First-principles data

With HSE06, we obtain for Ga substituting for Sn (9-fold site) in Ca3Ni2Sn4 (C2/m) (1 in 16) a density of states within about 0.4 eV of the Fermi level of 0.373 states/eV per atom.
With PBEsol, we obtain for a neutral Ga vacancy defect (next to 2 As, 1 P and 1 Sb) in Ga4PAs2Sb (Amm2, #38) (32-atom supercell, elemental reference states) a defect formation energy of 2.26 eV.
Calculations on a neutral B vacancy defect (site 1 of 2) in TiWB2 (Amm2, #38) (28-atom supercell, elemental reference states) with PBEsol yield a defect formation energy of 3.13 eV.
Calculations on neutral antisite S on the Rh sublattice in PdRh2S4 (I4_1/amd, #141) (28-atom host supercell) with r2SCAN yield a density of states within about 0.4 eV of the Fermi level of 0.485 states/eV per atom.
With r²SCAN+D3(BJ), we obtain for Mo substituting for Ag in AgAlTe2 (I-42d) (1 in 8) a net spin moment of the cell of 5 μB and a largest spin moment on one atom of 3.515 μB.
With r2SCAN, we obtain for neutral antisite In on the Ga sublattice (site 2 of 3) in In3Ga3PAs5 (Pm, #6) (24-atom host supercell) a mean outward shift of the defect site's first shell of neighbours of 0.139 Å and a largest shift of a host atom of 0.154 Å.
With HSE06, we obtain for Br substituting for S (site 5 of 5) in Cd4Zn4S5Te3 (P3m1) (1 in 15) (remark: doubtful) a net spin moment of the cell of 0.000 μB and a largest spin moment on one atom of 0.000 μB.
Calculations on neutral antisite Mg on the Rh sublattice in MgRh3Zn2O8 (R-3m, #166) (28-atom supercell, elemental reference states) with SCAN+rVV10 (remark: doubtful: it includes the strain energy of another functional's geometry) yield a defect formation energy of -3.33 eV.
With PET-OMat-S (machine-learned potential), we obtain for Zr2Ti3Ni2 (C2/m, #12) an energy of formation of -0.22 eV per atom.
In the lab, undoped AgInO2 (α, delafossite, R-3m) shows a band gap of 1.92 eV. Calculations on Ti replacing In in 3R-silver indium oxide (1/7 substitution) with HSE06 yield a computed widest gap near the Fermi level of 1.689 eV and a computed gap between filled and empty levels of 0.000 eV.
With TM, we obtain for neutral O in an interstitial position in Ta2W3MoN6 (Cm, #8) (36-atom host supercell) a density of states within about 0.4 eV of the Fermi level of 0.409 states/eV per atom.
With PBEsol, we obtain for MgLaRhSi2 (I-4m2) a lowest optical phonon at the zone centre (negative if imaginary) of 126.5 cm⁻¹.
Calculations on a neutral Sc vacancy defect in Sc6In2N (Fm-3m, #225) (36-atom host supercell) with r2SCAN yield a density of states within about 0.4 eV of the Fermi level of 0.851 states/eV per atom.
Calculations on Zr2TiNb2N5(110) surface (I4mm, #107) (thickness t = 4.4 Å) with HSE12s yield a computed band gap of 0.00 eV.
With PBEsol, we obtain for NiCu8(001) surface (I4/mmm, #139) (thickness t = 3.6 Å) a density of states within about 0.2 eV of the Fermi level of 0.472 states/eV per atom.
In the lab, bulk Bi2Se2Te (alloy, R-3m) shows a band gap of 0.25 eV (ARPES at 10-80 K). With HISS, we obtain for a sheet of Bi2Se2Te (R3m) (1 layer) a computed smallest direct gap of 1.905 eV.
Calculations on a sheet of CrGa2S4 (P-3m1) (1 layer) with HSE06 (remark: doubtful) yield a work function of 3.50 eV.
With r2SCAN, we obtain for Mg3AgCu2(110) surface (P4/mmm, #123) (thickness t = 4.4 Å) a surface energy of 0.96 J/m².
As measured, VO2 (alpha, monoclinic, P21/c) has a formation enthalpy of -717.6 kJ/mol, or -2.479 eV/atom (298 K). With LDA, we obtain for VO2 (vanadium(IV) oxide) (I4/m, #87) (remark: doubtful: it includes the strain energy of another functional's geometry) an energy of formation of -2.74 eV per atom.
Calculations on BaSnRhGe2 (Fmm2, #42) with r2SCAN yield a lattice constant a of 6.602 Å, a lattice constant b of 6.616 Å, a lattice constant c of 10.54 Å, a density of 7.277 g/cm³, a mean distance to the nearest neighbour of 2.730 Å and a mean distance from Sn to its 5 nearest neighbours of 2.837 Å.
Calculations on F replacing O (3-fold site) in NiZnGeO4 (Cmcm, #63) (doped with 12.5% fluorine) with OFR2 (remark: not the ground state; doubtful: the moment doesn't fit the electron count, so bands are partly filled on this k-mesh) yield a net spin moment of the cell of 3.102 μB and a largest spin moment on one atom of 1.606 μB.
With HSE06, we obtain for PtAuAg2(010) surface (C2/m, #12) (thickness t = 4.2 Å) (remark: doubtful: it includes the strain energy of another functional's geometry) a surface energy of 1.19 J/m².
With PET-OMat-S (machine-learned potential), we obtain for CaAu2Al (Pnma, #62) a shear modulus (Hill average) of 25.79 GPa, a Young's modulus (Hill average) of 68.88 GPa, a Poisson's ratio (Hill average) of 0.335, a longitudinal speed of sound in a polycrystal of 3.365 km/s, a transverse speed of sound in a polycrystal of 1.675 km/s and an elastic Debye temperature of 203.4 K.
Calculations on Bi replacing Li in alpha-lithia (1/32 substitution) with PBEsol yield a computed gap between filled and empty levels of 1.354 eV.
With r2SCAN, we obtain for S replacing O in La3BiO (R-3m, #166) (1/9 substitution) (remark: doubtful) a substitution energy of 2.33 eV.
With r²SCAN+rVV10, we obtain for Ti2Ni2GeSi(010) surface (Pmc2_1, #26) (thickness t = 14.0 Å) a surface energy of 2.74 J/m².
Calculations on the (110) surface of TaVRuAl (F-43m) (4.4 Å film) with r2SCAN yield a net moment of 0.73 μB per atom.
Calculations on Sc4TiN5 (I4/mmm) with PBEsol yield a computed band gap of 0.00 eV.
With PBEsol, we obtain for ordered TaAs0.5P0.5 (Cm, #8) an energy of formation of -0.80 eV per atom.
With r²SCAN+D3(BJ), we obtain for an ultrathin sheet of SnTeS4 (Pmn2_1, #31) (3 monolayers) an ionization potential of 6.05 eV.
Calculations on TiVMo2N4(11-20) surface (P3m1, #156) (thickness t = 4.2 Å) with r2SCAN yield a surface energy of 2.61 J/m².
Calculations on MnCo5Ga6 (Immm, #71) with r2SCAN yield a density of states within about 0.4 eV of the Fermi level of 0.455 states/eV per atom, a spin polarisation near the Fermi level of -0.25 % and a largest spin moment on one atom of 3.396 μB.